Simulation summary

Al3P2As (#44), +1% biaxial strain in the (100) plane by B1WC -> theoretical direct band gap 2.272 eV
HgSnAs2 (#122) by PBEsol -> E_f 0.00 eV per atom
La2SeO5 (#39), at 4 GPa by PBEsol -> average volume per atom 15.4 A^3/atom
W2P3 (#187) by optPBE-vdW -> elastic stiffness c33 403.0 GPa, elastic stiffness c44 93.83 GPa, νH 0.274, aggregate compressional wave velocity VP 5.581 km/s, transverse wave speed cT in a polycrystalline solid 3.115 km/s, Debye characteristic temperature from elastic data 409.1 K
Mn5Ge (#164) by PET-OMat-S (machine-learned potential) (remark: without LO-TO splitting) -> highest-frequency Γ mode without LO–TO splitting 281 cm^-1
ZnS (#59) by PET-OMat-S (machine-learned potential) -> average volume per atom 22.1 A^3/atom; vs lab value: ZnS (P63mc): volume = 19.81 Å³/atom (diffraction)
VPtNi (#187) by HISS -> theoretical electronic band gap 0.00 eV
Y2PtGa3 (#8) by PBEsol -> E_f -0.92 eV per atom
Ca3GeO5 (#215) by rVV10 -> E_f -2.74 eV per atom
FrCsKLaI6 (#216) by SG4 (remark: doubtful) -> harmonic mean of the directional hole effective masses 1.406 m0
Pr2AlNiO6 (#148) by PBEsol (remark: doubtful: the cell and its end members may not have kept one structure) -> ΔE_mix vs. R-3c PrNiO3 and R-3c PrAlO3 33.26 meV per atom
Sr2Pd2SbAs (C2/m) by PBEsol -> average volume per atom 24.8 A^3/atom
WRh (#51) by PBEsol -> νH 0.282, aggregate compressional wave velocity VP 5.707 km/s, transverse wave speed cT in a polycrystalline solid 3.143 km/s, Debye characteristic temperature from elastic data 428.3 K
HfZr3Sn2N2 (P3m1) by PBEsol -> average volume per atom 16.7 A^3/atom
TaNb2HfC4 (#156) by r²SCAN -> softest optical mode frequency at q = 0 (negative if unstable) 83.63 cm^-1
MgMoSe4 (#13) by LDA+SOC -> theoretical electronic band gap 0.00 eV